{"formula": "Li-Pt-Ga compound LiPtGa₂", "sg": "Fm3̄m", "xc": "DFT-PBEsol", "mean atomic volume [Å3/atom]": 14.1, "measured": "volume 13.87 Å³/atom (diffraction)"}
{"formula": "Ba2SeTe", "sg": "R3m", "xc": "DFT (LDA)", "mean atomic volume [Å3/atom]": 37.4}
{"formula": "Zr-V-Cr compound ZrVCr₄", "sg": "F4̄3m", "xc": "r2SCAN+rVV10", "mean atomic volume [Å3/atom]": 13.6}
{"formula": "ScNbO₄ (scandium niobate)", "sg": "Cmc2₁", "xc": "DFT-PBEsol", "mean atomic volume [Å3/atom]": 12.6}
{"formula": "Sr2ZnSeO6", "sg": "Fm-3m", "xc": "DFT-HSE06", "mean atomic volume [Å3/atom]": 11.6}
{"formula": "tantalum boride (Ta₃B₄)", "sg": "Immm", "xc": "HSE12", "mean atomic volume [Å3/atom]": 10.2, "measured": "volume 10.30 Å³/atom (diffraction)"}
{"formula": "yttrium scandium indium nitride (YScInN₃)", "sg": "Imm2", "xc": "r2SCAN+rVV10", "mean atomic volume [Å3/atom]": 12.9}
{"formula": "ScGeSb", "sg": "P4/nmm", "xc": "PET-OMat-S (machine-learned potential)", "mean atomic volume [Å3/atom]": 21.9}